DFT results

| Formula | Space group | Case | Method | Remark | Result | observed |
|---|---|---|---|---|---|---|
| β-RuP4 | P-1, No. 2 | - | vdW-DF2 | - | E_f -0.33 eV per atom | - |
| CsLaP4O12 | P21, No. 4 | - | r²SCAN0 | - | cell length a 7.240 angstrom; unit cell dimension b 9.299 angstrom; lattice parameter c 8.856 angstrom; beta 99.34 deg | - |
| Li2Pd3B | P4332, No. 212 | - | vdW-DF3-opt2 | - | cell length a 6.772 angstrom | a = 6.753 Å |
| HoPO4 | I41/amd | - | MS2, Reuss's bound, as under hydrostatic pressure | - | bulk modulus K 148 GPa | bulk modulus = 152 GPa (zircon, single crystal, 300 K, high-pressure single-crystal XRD) |
| Na2IrO3 | C2/m, No. 12 | - | BLYP | without LO-TO splitting | highest optical phonon frequency at Γ 520 1/cm | - |
| corundum-type Ti2O3 | R-3c | - | r²SCAN+U | - | theoretical lowest direct bandgap 0.88 eV | - |
| PrAlO3 | R-3c, No. 167 | - | revPBE+D3 | of the electrons alone, at long wavelengths | refraction index 2.15; birefringence magnitude 0.0247 | - |
| L12 TmPt3 | - | - | vdW-DF2 | 4f moments left out | net spin moment 0.00 μB/atom | - |
| PrLuSe3 | Cmcm, No. 63 | - | LAK | - | cell length a 4.085 angstrom; unit cell dimension b 13.321 angstrom; lattice parameter c 10.076 angstrom | a = 4.005, b = 12.996, c = 9.865 Å (single crystal, 193 K, single-crystal X-ray diffraction, on the paper's own axes) |
| monoclinic NiP2 | C2/c | - | HSE06+D3 | D3 may have made this false | E_f -0.56 eV per atom | formation enthalpy = -129 kJ/mol (powder, thermochemical tables) |
| defect chalcopyrite CdIn2Te4 | I-4 | - | r2SCAN | - | atomization energy per atom 2.64 eV per atom | - |
| δ-NaAsSe2 | - | - | HSEsol | - | cell length a 5.763 angstrom; unit cell dimension b 24.201 angstrom; lattice parameter c 11.923 angstrom | a = 5.83, b = 24.27, c = 11.82 Å (diffraction, on the paper's own axes) |
| Cs2MgSn3Se8 | P212121, No. 19 | - | r2SCAN | - | mean atomic volume 35.1 Å³ per atom | volume = 33.29 Å³/atom (293 K, diffraction) |
| Sr(OH)2 | Pnma | - | revPBE+D3 | - | mean atomic volume 11.7 Å³ per atom | - |
| Na3Li(SO4)2·6H2O | R3c | - | HSEsol | - | C33 57.0 GPa; C44 14.8 GPa; C66 17.5 GPa | - |
| Y5Sn3 | P63/mcm | - | optB86b-vdW | - | net spin moment 0.00 μB/atom | - |
| RuGa2 | Fddd | - | PBE0 | - | cell length a 4.721 angstrom; unit cell dimension b 8.162 angstrom; lattice parameter c 8.674 angstrom | a = 8.19, c = 8.712 Å (orthorhombic TiSi2 type, ceramic, powder XRD, on the paper's own axes) |
| Ba2ZrS4 | I4/mmm | on the r2SCAN+rVV10 structure | PBE0 | - | theoretical energy band gap 2.03 eV | - |
| HgCr2S4 | Fd-3m, No. 227 | - | HSE06+D3 | D3 may have made this false | cell length a 10.181 angstrom | a = 10.237 Å (spinel) |
| Ti2InC | P63/mmc | - | rVV10 | - | mean atomic volume 15.4 Å³ per atom | - |
| MgAl2O4 spinel | Fd-3m, No. 227 | - | PET-OMAD, Reuss's bound at 300 K, on a structure that the potential relaxed and DFT didn't | - | bulk modulus K 178 GPa | bulk modulus = 194 GPa (spinel, high-pressure structure study) |
| HoMnO3 | P63cm | - | HSE06 | - | cell length a 6.098 angstrom; lattice parameter c 11.364 angstrom | a = 6.136, c = 11.42 Å (hexagonal, LuMnO3 type, 298 K, cooled from 1100 °C, X-ray diffraction) |
| KIn(TeO3)2 | Pnma, No. 62 | - | MS2 | - | E_f -1.40 eV per atom | - |
| MnGeO3 | Pbca, No. 61 | - | r²SCANh | - | characteristic Debye temperature Θ 449 K | Debye temperature = 230 K (orthopyroxene (enstatite type), calorimetric, from heat capacity between 15.6 and 29 K) |